2H-tungsten(IV) selenide (-1.2% biaxial strain in the (0001) plane) was studied in PBE+D3(BJ), where its cell volume per atom equals 19.5 A^3/atom. Experiment gives unstrained WSe2 (P63/mmc) a volume of 20.15 Å³/atom (diffraction). A sheet of BaPbSn2F8 (+1.5% biaxial strain in its plane) was studied in PBE+D3(BJ), where its calculated energy gap equals 4.37 eV.